Simulation summary

Crystal & Space group & System & Method & Volume [Å³/atom] & experiment \\
\hline
CO₂ (carbon dioxide) & #9 & - & MACE-MPA-0 (machine-learned potential) & 8.3 & CO2 (Pa-3): volume 14.82 Å³/atom (150 K, diffraction) \\
AgKB₂H₈ & #156 & - & DFT (PBEsol) & 12.8 & - \\
W3Mo & P2/m & -0.8% biaxial strain in the (100) plane & DFT (PBE) & 15.9 & - \\
CuCl (cuprous chloride) & #129 & - & DFT-LDA & 17.0 & CuCl (P63mc): volume 21.25 Å³/atom (diffraction) \\
Sn₃Zn₃Pt₄ & #10 & - & PET-OMAD-S (machine-learned potential) & 18.1 & - \\
TiHfN₂Cl₂ & #25 & - & SevenNet-0+D3(BJ) (machine-learned potential) & 17.8 & - \\
MoWGeSi₃ & #99 & +3.6% isotropic strain within the (001) plane & DFT (PBE) & 14.9 & - \\
CSi3 & P-4m2 & - & PET-MAD-S 1.6 (machine-learned potential) & 14.5 & - \\
wurtzite ZnO & P63mc & at 5 GPa & DFT-LDA & 11.2 & ZnO (P63mc) at ambient pressure: volume 11.80 Å³/atom (diffraction) \\
CrMoB₈ & #12 & at a pressure of 3 GPa & DFT (PBE) & 7.9 & - \\
CdMgB₄H₁₆ & #35 & - & DFT (PBEsol) & 8.7 & - \\
3C-silicon carbide & - & at a pressure of 10 GPa & DFT (PBE) & 10.1 & SiC (F-43m) at ambient pressure: volume 10.35 Å³/atom (diffraction) \\
Cd₃STe₂ & #8 & at a pressure of 0.5 GPa & Stillinger-Weber (force field) & 30.4 & - \\
WHfO₄ & #123 & - & PET-MAD-S 1.6 (machine-learned potential) & 10.3 & - \\
antifluorite sodium selenide & - & - & WC & 26.2 & volume 26.31 Å³/atom (diffraction) \\
Nb₂LiNaO₆ & #146 & - & PET-OMAD-S (machine-learned potential) & 11.4 & - \\